Calculated properties

## MgVS2 in R-3m, no. 166
r2SCAN+rVV10 results
net spin moment: 0.00 Bohr magnetons per atom

## SrAgAsO4 in Cmcm, no. 63
r2SCANh results
enthalpy of formation: -1.82 eV per atom

## TlBiGe2O6 in P-1, no. 2
a learned potential, on slabs that it relaxed and DFT didn't results
Wulff-averaged surface energy from slabs optimized by a machine learning interatomic potential without DFT relaxation: 0.42 J/m²
percentage area of the dominant form in the equilibrium habit, from slabs optimised with a machine-learned interatomic potential and not DFT: 24 %
flatness of the equilibrium crystal shape from slabs relaxed with a machine-learning potential rather than DFT: 1.49
elongation of the Wulff construction from slabs optimized with a machine learning interatomic potential but not with DFT: 1.63
sphericity Ψ of the Wulff construction from slabs optimized with a machine-learned interatomic potential and not with DFT: 0.83

## GdHg16Be3PSe19 in P1, no. 1
HSEsol results
calculated density: 7.81 g/cm³
E_hull (compound itself excluded from the hull): 59 meV/atom

## Cs2MgGeCl6 in Amm2, no. 38
DFT (r2SCAN) results
modulus of rigidity: 15 GPa
Young's modulus: 37 GPa

## CaB2O4 in I422, no. 97
DFT (r2SCAN) results
volume: 12.2 Å³ per atom
experiment: CaB2O4 (Pccn): volume = 10.35 Å³/atom (diffraction)

## RbGaSe2(001) surface in C2/c, no. 15
r2SCAN+rVV10 results
valence band maximum below the vacuum level: 4.95 eV

## Ag8Cu8Al15ReS32 in P-4
r2SCANh results
net spin moment: 0.00 Bohr magnetons per atom

## KHfTa16Bi2 in P4mm
r2SCAN+rVV10 results
modulus of rigidity: 46 GPa
Young's modulus: 124 GPa

## Ni3MnO4 in I4/mmm, no. 139
r2SCAN+U results
maximum magnetic moment on an individual atom: 4.16 Bohr magnetons
saturation magnetisation μ_0M_s: 0.00 T
FM stabilisation energy against the most favourable competing order: -87 meV per magnetic atom

## Sc2BiSb in P4/mmm, no. 123, slab: large
RPBE results
adsorption energy of atomic hydrogen at the GGA-RPBE level: 0.65 eV
DFT-RPBE CO adsorption energy: -0.56 eV
difference in adsorption energy (H minus CO) calculated with the RPBE functional: 1.20 eV

## CuHg3Be3AlTe8 in P-4, no. 81
r2SCAN+rVV10 results
enthalpy of formation: -0.32 eV per atom

## BiMg2TaO6 in R3, no. 146
DFT (r2SCAN) results
self-trapping energy of the hole polaron: 0.74 eV
ε_STH − ε_VBM: 1.69 eV

## Mg6Zr21C26 in Fm-3m, no. 225
DFT (r2SCAN) results
modulus of rigidity: 118 GPa
Young's modulus: 293 GPa

## Bi2MgCdZnBr12 in P312
DFT (r2SCAN) results
enthalpy of formation: -1.04 eV per atom

## Sc6GeS5 in P6322
DFT-PBEsol results
volume: 17.8 Å³ per atom

## Nb5P4 in I4/m, no. 87
DFT (r2SCAN) results
modulus of rigidity: 71 GPa
Young's modulus: 179 GPa

## Ni7AuGa16S32 in C2/m, no. 12
r2SCAN+rVV10 results
bulk modulus: 46 GPa

## ZnBeF4 in I41/amd, no. 141
DFT (r2SCAN) results
enthalpy of formation: -3.00 eV per atom

## Mo2MnC2 in Cmcm, no. 63
DFT (r2SCAN) results
net spin moment: 0.00 Bohr magnetons per atom

## Bi8Mo7Se14S12 in R3, no. 146
G0W0 with spin-orbit coupling results
calculated energy band gap: 0.27 eV

## Mn2ZrF8·6H2O in C2/c, no. 15
r2SCAN+U+rVV10 results
bulk modulus: 49 GPa

## Na2Ca2MgCo2Si2 in I4mm, no. 107
r2SCAN+rVV10 results
modulus of rigidity: 21 GPa
Young's modulus: 49 GPa

## TiRuCl6 in Fdd2, no. 43
r2SCAN+U results
calculated density: 3.41 g/cm³
E_hull (compound itself excluded from the hull): 21 meV/atom

## GaTa3Se6 in P6322, no. 182
DFT (r2SCAN) results
enthalpy of formation: -0.84 eV per atom

## HfAs2O7 in C2, no. 5, He in an interstitial position (He(i))
DFT (r2SCAN) results
He-induced change in net cell magnetic moment (one atom added): 0.00 Bohr magnetons

## Cd3SnSF6 in P1, no. 1
DFT (r2SCAN) results
calculated direct band gap: 1.81 eV

## Rb2TiO3 in P-1, no. 2
DFT (r2SCAN) results
EST (electron): 0.52 eV
depth of the electron polaron state below the conduction band minimum: 1.75 eV
depth of the self-trapped electron level on Ti: 1.75 eV

## Zr8O2N in P-3m1, no. 164
DFT (r2SCAN) results
modulus of rigidity: 39 GPa
Young's modulus: 107 GPa

## Sc9Sb3N8 in P-3m1
DFT (r2SCAN) results
calculated density: 5.05 g/cm³
E_hull (compound itself excluded from the hull): 61 meV/atom
cohesive energy: 5.90 eV per atom
density of states at the Fermi level: 0.17 per eV per atom

## La2PS in R-3m, no. 166
DFT (r2SCAN) results
enthalpy of formation: -2.16 eV per atom

## LiAlC in P63mc, (10-10) surface
DFT (r2SCAN) results
valence band maximum below the vacuum level: 2.51 eV